First-principles data

monoclinic K2HfSe3 (C2/m, No. 12), without spin polarization by r2SCAN -> cell volume per atom 28.4 Å3/atom
tetragonal KAl2I7 (I41, No. 80), without spin polarization by PBE -> cell volume per atom 87.5 Å3/atom
orthorhombic AcNi4Pb (Cmmm, No. 65) by r2SCAN -> cell volume per atom 17.1 Å3/atom
orthorhombic CsMn4AsSe3 (Amm2, No. 38) by r2SCAN -> cell volume per atom 30.3 Å3/atom
orthorhombic Ca2CoFeO5 (Pnma, No. 62) by r2SCAN+U -> cell volume per atom 12.3 Å3/atom; vs measured: Ca2CoFeO5 (Pbcm): volume 12.24 Å³/atom (293 K, diffraction)
cubic TiMoBe4 (F-43m, No. 216) by r2SCAN -> cell volume per atom 10.6 Å3/atom
triclinic ordered Hg0.75Cd0.25Sb (P-1, No. 2), without spin polarization by r2SCAN -> cell volume per atom 29.9 Å3/atom
orthorhombic BaPdZrSe3 (Cmcm, No. 63) by optB86b-vdW -> cell volume per atom 23.8 Å3/atom
monoclinic SiBO3F (P21, No. 4) by r2SCAN+rVV10 -> cell volume per atom 10.4 Å3/atom
triclinic Na2Ca3Sb4 (P-1, No. 2) by r2SCAN+rVV10 -> cell volume per atom 29.6 Å3/atom
monoclinic AgAu3O4 (C2/m, No. 12) by vdW-DF3-opt2 -> cell volume per atom 15.5 Å3/atom
LiB6C (C2/m) by r2SCAN -> cell volume per atom 7.2 Å3/atom
triclinic Li6Tc4O17 (P1, No. 1), without spin polarization by r2SCAN -> cell volume per atom 12.5 Å3/atom
monoclinic vanadium(III) bromide (C2/m, No. 12) by r2SCAN+U -> cell volume per atom 29.6 Å3/atom
rhombohedral TlTaN2 (R-3m, No. 166) by r2SCAN+rVV10 -> cell volume per atom 14.3 Å3/atom
orthorhombic SrOsH8 (Ccce, No. 68) by PBE -> cell volume per atom 9.6 Å3/atom
orthorhombic Rb2CuInCl6 (Fmm2, No. 42) by r2SCAN+rVV10 -> cell volume per atom 26.9 Å3/atom
orthorhombic potassium tetrafluoroferrate(III) (Pmm2, No. 25) by PBE -> cell volume per atom 16.1 Å3/atom; vs measured: KFeF4 (Pmn21): volume 15.11 Å³/atom (diffraction)
hexagonal CaY2Al3Si3 (P-62m, No. 189) by r2SCAN -> cell volume per atom 20.7 Å3/atom
orthorhombic Li2BeO2 (Ibam, No. 72) by r2SCAN -> cell volume per atom 7.6 Å3/atom
orthorhombic Cs2KLaP2 (Ibam, No. 72) by r2SCAN -> cell volume per atom 39.5 Å3/atom
cementite-type Cr3C by PBE -> cell volume per atom 9.7 Å3/atom
Cs3Ba2SbBr4 (R-3m) by r2SCAN+rVV10 -> cell volume per atom 44.7 Å3/atom
trigonal Ca2YAs2 (P-3m1, No. 164) by PBE -> cell volume per atom 31.5 Å3/atom
orthorhombic PaNF2 (Cmcm, No. 63) by r2SCAN+rVV10 -> cell volume per atom 15.7 Å3/atom
BaOs2O6 (I4122) by r2SCAN -> cell volume per atom 14.2 Å3/atom
tetragonal BaAg2Te2 (I4/mmm, No. 139) by r2SCAN -> cell volume per atom 29.6 Å3/atom
monoclinic MnO(SO4)·H2O (C2/m, No. 12) by r2SCAN -> cell volume per atom 10.6 Å3/atom
tetragonal K2RuTaO6 (P4/mmm, No. 123) by HSE06 -> cell volume per atom 12.1 Å3/atom
O2H5I (Cm) by r2SCAN+rVV10 -> cell volume per atom 12.8 Å3/atom
Be3SiB2 (I-42d) by r2SCAN -> cell volume per atom 8.6 Å3/atom
triclinic Na5LiSi2O7 (P1, No. 1) by r2SCAN -> cell volume per atom 13.4 Å3/atom